Computed values

triclinic P10Si7Sr (P1), P-site Se (site 3 of 10), 1/20 substitution | HSE | calculated widest gap near the Fermi level 1.151 eV | calculated gap between filled and empty levels 0.000 eV
BaSrAg2P2 (P-3m1), Te substituting for P, 1 in 8 | HSE | calculated widest gap near the Fermi level 0.689 eV | calculated gap between filled and empty levels 0.000 eV
Ba8Sb4OH2 (I4/mmm), neutral H vacancy, 30-atom cell | TPSSh | calculated widest gap near the Fermi level 0.512 eV | calculated gap between filled and empty levels 0.437 eV | net spin moment of the cell 1 μB | largest spin moment on one atom 0.032 μB
2H delafossite silver aluminium oxide, Al-site W, 1/8 substitution | HSE | calculated widest gap near the Fermi level 1.848 eV | calculated gap between filled and empty levels 0.081 eV | net spin moment of the cell 2.999 μB | largest spin moment on one atom 2.020 μB [expt.: AgAlO2 (Pna21): optical gap = 2.95 eV (at an unstated temperature, on a powder)]
Cu4In3GaO8 (P2/m), neutral O vacancy (site 2 of 4), 32-atom cell | HSE | calculated widest gap near the Fermi level 1.992 eV | calculated gap between filled and empty levels 1.992 eV
Ga2AlPSb2 (I-4m2), neutral Sb-on-Ga antisite, 30-atom cell | r²SCAN | calculated widest gap near the Fermi level 0.522 eV | calculated gap between filled and empty levels 0.522 eV
monoclinic CuP3Si2 (Cc), P-site Se (site 2 of 3), 1/18 substitution | r2SCAN+SOC | calculated widest gap near the Fermi level 0.366 eV | calculated gap between filled and empty levels 0.000 eV
trigonal CsGeIO6 (P312), neutral H in an interstitial position, supercell size: 27 atoms | r2SCAN+D3(BJ)-ATM | calculated widest gap near the Fermi level 1.624 eV | calculated gap between filled and empty levels 0.686 eV